First-principles data

| Formula | Symmetry | Method | Remark | Result | measured |
|---|---|---|---|---|---|
| Cu2Cd2O5 | P42/m, tetragonal | r²SCAN | the magnetic order is undecided | largest atomic moment 0.30 μB; magnetisation 0.06 T; size of the spin polarisation at Fermi level 66 %; lead of parallel spins over the best other order 1 meV per magnetic atom | - |
| Y2FeIr5B2 | P4/mbm, tetragonal | r²SCAN | - | largest atomic moment 3.46 μB; magnetisation 0.37 T; size of the spin polarisation at Fermi level 23 %; lead of parallel spins over the best other order 24 meV per magnetic atom | - |
| Cs4Pr6OsI13 | C2/m, monoclinic | r2SCAN+rVV10 | 4f moments left out; the magnetic order is undecided | largest atomic moment 0.07 μB; magnetisation 0.01 T | - |
| Mn8Sb16O33 | P1, triclinic | r2SCAN+U | - | largest atomic moment 4.19 μB; magnetisation 0.00 T; lead of parallel spins over the best other order -23 meV per magnetic atom | - |
| Y7Ni8AlF40 | P2, monoclinic | r2SCAN+U | - | largest atomic moment 1.75 μB; magnetisation 0.00 T; lead of parallel spins over the best other order -8 meV per magnetic atom | - |
| AgIrO3 | Pmma, orthorhombic | r2SCANh | - | largest atomic moment 0.70 μB; magnetisation 0.00 T; lead of parallel spins over the best other order -208 meV per magnetic atom | - |
| LaY2O4 | R-3m, rhombohedral | r2SCAN+rVV10 | the magnetic order is undecided | largest atomic moment 0.11 μB; magnetisation 0.05 T; size of the spin polarisation at Fermi level 1 % | - |
| Ti15Sn4WO40 | P-1, triclinic | r²SCAN | the magnetic order is undecided | largest atomic moment 0.46 μB; magnetisation 0.03 T; size of the spin polarisation at Fermi level 32 % | - |
| In17PaMo2TcO36 | P1, triclinic | r²SCAN | the magnetic order is undecided | largest atomic moment 1.66 μB; magnetisation 0.05 T; lead of parallel spins over the best other order 0.0 meV per magnetic atom | - |
| FeGa | Pnma | r²SCAN | the magnetic order is undecided | largest atomic moment 2.64 μB; magnetisation 1.10 T; size of the spin polarisation at Fermi level 47 %; lead of parallel spins over the best other order 1 meV per magnetic atom | - |
| KLaCo3Ge3 | P4/nmm | r2SCAN+rVV10 | - | largest atomic moment 1.44 μB; magnetisation 0.00 T; size of the spin polarisation at Fermi level 0.00 % | - |
| Co3Pt7Ga2 | Immm, orthorhombic | r²SCAN | - | largest atomic moment 2.23 μB; magnetisation 0.51 T; size of the spin polarisation at Fermi level 40 %; lead of parallel spins over the best other order 57 meV per magnetic atom | - |
| Ag4Mg8Al3CrTe16 | P-4m2, tetragonal | r²SCAN | the magnetic order is undecided | largest atomic moment 3.30 μB; magnetisation 0.03 T; size of the spin polarisation at Fermi level 100 %; lead of parallel spins over the best other order 0.0 meV per magnetic atom | - |
| Ni45IrTe32 | Pm, monoclinic | r²SCAN | the magnetic order is undecided | largest atomic moment 0.52 μB; magnetisation 0.06 T; size of the spin polarisation at Fermi level 5 %; lead of parallel spins over the best other order 0.0 meV per magnetic atom | - |
| NaSc2Ti4Nb4N11 | P-3m1, trigonal | r²SCAN | - | largest atomic moment 0.41 μB; magnetisation 0.00 T; size of the spin polarisation at Fermi level 0.00 %; lead of parallel spins over the best other order -10 meV per magnetic atom | - |
| Sr4NiFeGe2O12 | P4/mmm, tetragonal | r²SCAN | the magnetic order is undecided | largest atomic moment 2.78 μB; magnetisation 0.21 T; size of the spin polarisation at Fermi level 17 %; lead of parallel spins over the best other order 4 meV per magnetic atom | - |
| quaternary Heusler MnCoNiGa | - | r²SCAN | - | largest atomic moment 3.38 μB; magnetisation 1.25 T; size of the spin polarisation at Fermi level 66 %; lead of parallel spins over the best other order 134 meV per magnetic atom | saturation moment per atom = 1.117 μB (5 K, SQUID magnetometry) |
| Zr12Sn2TcSiO32 | C2 | r²SCAN | the magnetic order is undecided | largest atomic moment 1.67 μB; magnetisation 0.07 T; lead of parallel spins over the best other order 0.0 meV per magnetic atom | - |
| Eu3Ni7B2 | R-3m, rhombohedral | r²SCAN | - | largest atomic moment 6.78 μB; magnetisation 1.48 T; size of the spin polarisation at Fermi level 50 %; lead of parallel spins over the best other order 8 meV per magnetic atom | - |
| NdCo2Al | R-3m, rhombohedral | r²SCAN | 4f moments left out | largest atomic moment 1.63 μB; magnetisation 0.00 T; size of the spin polarisation at Fermi level 0.00 %; lead of parallel spins over the best other order -25 meV per magnetic atom | - |
| ThCo2Si2 | I4/mmm, tetragonal | r²SCAN | - | largest atomic moment 0.82 μB; magnetisation 0.21 T; size of the spin polarisation at Fermi level 13 %; lead of parallel spins over the best other order 7 meV per magnetic atom | - |
| GdO(OH) | P21/m | r²SCAN | - | largest atomic moment 6.86 μB; magnetisation 0.00 T; lead of parallel spins over the best other order -5 meV per magnetic atom | - |
| Mn6Sn2B | Fm-3m, cubic | r²SCAN | - | largest atomic moment 3.27 μB; magnetisation 0.00 T; size of the spin polarisation at Fermi level 0.00 %; lead of parallel spins over the best other order -20 meV per magnetic atom | - |
| ramsdellite manganese(IV) oxide | - | r2SCAN+U | - | largest atomic moment 2.59 μB; magnetisation 0.00 T; lead of parallel spins over the best other order -25 meV per magnetic atom | MnO2 (P42/mnm): ordered moment = 2.34 μB (for Mn) |